Computed values

Pd8Rh (#139); DFT (r2SCAN); volume: 14.8 Å³ per atom
β-OsP4 (P-1); DFT-PBEsol; volume: 15.4 Å³ per atom
ordered Hg0.2Zn0.8S0.2Te0.8 (#8); DFT-PBEsol; volume: 27.4 Å³ per atom
TiTaP2 (#7); DFT-PBEsol; volume: 15.3 Å³ per atom
AlGdH6 (#166); CHGNet 0.3.0 (machine-learned potential); volume: 8.8 Å³ per atom
CrB-type YSi; MACE-MPA-0 (machine-learned potential); volume: 21.7 Å³ per atom
RhPd7Mo (#42); DFT (r2SCAN); volume: 14.8 Å³ per atom
MgCu2SiSSe3 (Cm); DFT (r2SCAN); volume: 21.0 Å³ per atom
Y6Si2CI6 (C2/m); DFT (LDA); volume: 28.6 Å³ per atom
CoMo5Ta6 (#71); HSE12; volume: 16.1 Å³ per atom
Ti6C5O (#12); MACE-MPA-0 (machine-learned potential); volume: 10.1 Å³ per atom
BaZnSe2 (P42/m); optB88-vdW; volume: 35.3 Å³ per atom
ordered Ba0.5Sr0.5MgCoGa2 (#123); DFT-PBEsol; volume: 20.6 Å³ per atom
AlZnFeMn (#47); hybrid DFT (HSE06); volume: 14.3 Å³ per atom
ordered Cs0.5K0.5TlSe2 (#97); hybrid DFT (HSE06); volume: 33.0 Å³ per atom
InHBr (#12); rev-vdW-DF2; volume: 29.5 Å³ per atom
Ti2HfC2 (#166); SevenNet-l3i5 (machine-learned potential); volume: 13.4 Å³ per atom
Hg3P2Cl2 (#2); r²SCAN+D3(BJ); volume: 26.6 Å³ per atom
Pt7PdTe12 (#6); PET-OMat-S (machine-learned potential); volume: 25.1 Å³ per atom
ScLa2 (#71); MS0; volume: 31.9 Å³ per atom
ordered Mg0.4Hg0.6Te0.6S0.2Se0.2 (#20); PET-OMAD-S+D3(BJ) (machine-learned potential); volume: 29.4 Å³ per atom
SnPtO4 (Cmmm); DFT (r2SCAN); volume: 11.5 Å³ per atom
CoHfGe (#189); DFT (r2SCAN); volume: 15.2 Å³ per atom
Mg2ZnNiO4 (Cmmm); rigid-ion Morse (force field) (remark: not the ground state); volume: 9.3 Å³ per atom
YGe3 (Cmcm); DFT-PBEsol; volume: 20.0 Å³ per atom
Ta5VCrGa (Pmm2); DFT-PBEsol; volume: 16.0 Å³ per atom
ZrTi2S3Se3 (#146); r²SCAN+D3(BJ); volume: 21.7 Å³ per atom
Nb2Pt (C2/m); DFT-PBEsol; volume: 16.5 Å³ per atom
BaHBrCl (#6); PET-MAD-S 1.6 (machine-learned potential); volume: 27.0 Å³ per atom
CsAgCdTe2 (I-4m2); DFT (r2SCAN); volume: 34.4 Å³ per atom
ordered Cd0.25Hg0.25Zn0.5Se (#6); DFT (r2SCAN); volume: 25.7 Å³ per atom
SiO2 (#19); DFT-PBEsol; volume: 14.9 Å³ per atom [experimental value: volume 15.57 Å³/atom (diffraction)]